V₂O₃F [Cmcm] by r2SCAN+U -> compression modulus 143 GPa
Cu₂CdPtO₄ [C2/m] by r2SCAN+rVV10 -> theoretical density 7.82 g/cm^3, decomposition energy (negative if stable) 101 meV per atom, atomisation energy per atom 4.18 eV/atom
perovskite CaNiH₃ by r²SCAN -> mean atomic volume 8.6 Å³/atom; vs experimental value: volume = 8.96 Å³/atom (diffraction)
RbTe₂O₆ [P6₃mc] by r²SCAN -> compression modulus 82 GPa
calcite-type CrBO₃, temperature: 300 by r²SCAN -> four-phonon (4ph) share of scattering among the phonons responsible for heat transport at 300 K from the Peierls–Boltzmann equation in r2SCAN 2.0 %, phonon MFP at 50% of cumulative κ_L at 300 K from the Boltzmann transport equation with r2SCAN 74.9 nm
CsCuTeS₃ [P2₁3] by r2SCAN+rVV10 -> calculated energy gap 2.01 eV; vs experimental value: CsCuTeS3 (cubic): band gap = 2.15 eV
Y₃ZrO [Pm-3m] by r²SCAN -> compression modulus 71 GPa
Rb₄Pd [P-3m1] by r2SCAN+rVV10 -> shear modulus of elasticity 2 GPa, modulus of elasticity in tension 5 GPa
SrCu2O3 [Cmmm] by an independent-particle absorption spectrum (r2SCAN+U) -> theoretical maximum solar cell efficiency for a film 100 nm thick 16.8 %
cubic double perovskite Sr₂AlTaO₆, temperature: 300, grain: 20 by HSE -> lattice thermal conductivity along the c axis at 300 K (BTE, HSE06) 8.41 W/mK
MgBeTi₂V₂O₈ [Cmc2₁] by r2SCAN+U -> mean atomic volume 10.3 Å³/atom
Cs2InGaTe4 [C2/c], temperature: 300 by r2SCAN+rVV10 -> lattice thermal conductivity along the c axis at 300 K (BTE, r2SCAN) 0.18 W/mK
NaSr₂Ge₂ [P4/mbm] by r²SCAN -> resistivity × mean free path (ρλ) 33.8 10⁻¹⁶ Ω m², best-axis ρλ product 23.3 10⁻¹⁶ Ω m², product of bulk resistivity and mean free path along the least favourable axis 43.7 10⁻¹⁶ Ω m², signed spin polarisation of the current (majority +, minority −) 0.00 %
Mg3Zn7 [P63/mmc] by r²SCAN -> mean atomic volume 16.4 Å³/atom
ZnSb₂ [P2₁/c], temperature: 300 by r2SCAN+rVV10 -> lattice thermal conductivity along the c axis at 300 K (BTE, r2SCAN) 8.93 W/mK
Li₁₈ZnNi₃Mn₄(CO₃)₈F₁₈ [P-1] by HSE -> calculated energy gap 3.88 eV